Simulation summary

1. potassium zinc antimonide KZnSb (P6̄m2, No. 187): WC V/N 31 A^3/atom; vs experimental value: KZnSb (P63/mmc): volume 31.24 Å³/atom (diffraction)
2. Ni₂PSiY (I4mm, No. 107): DFT (PBEsol) bulk elastic modulus 159 GPa
3. Hg₄Se₃SnTe₂ (R3m, No. 160): DFT (PBEsol) lowest ω_opt(Γ) (< 0 if imaginary) 21.12 cm-1
4. In2GaP3 (I-4m2), at 2 GPa: DFT (PBEsol) V/N 23 A^3/atom
5. CuInTe2 (I-42d), -3% uniaxial strain along [100]: DFT (r2SCAN) (remark: without LO-TO splitting) highest-frequency Γ mode without LO–TO splitting 173 cm-1
6. intermetallic Y₂LuAuZn₂ (P3̄m1, No. 164): PET-OMat-S (machine-learned potential) bulk elastic modulus 70 GPa
7. kesterite Ag₂S₄SiZn, +1.6% uniaxial strain along [110]: hybrid DFT (HSE06) length of lattice vector a 5.766 angstrom, lattice parameter c 10.19 angstrom, density 4.289 g/cm3, mean NN distance 2.274 angstrom, shortest Ag–neighbor distance in the first coordination shell 2.556 angstrom, longest Ag–X distance (X = first-shell neighbor) 2.633 angstrom; vs experimental value: unstrained Ag2S4SiZn (monoclinic, Pc): density 4.366 g/cm³ (calculated from X-ray cell)
8. scandium indium aluminum nitride Sc₂InAlN₄ (Cmmm, No. 65): WC calculated smallest valence-to-conduction band gap at the same k-point 0.877 eV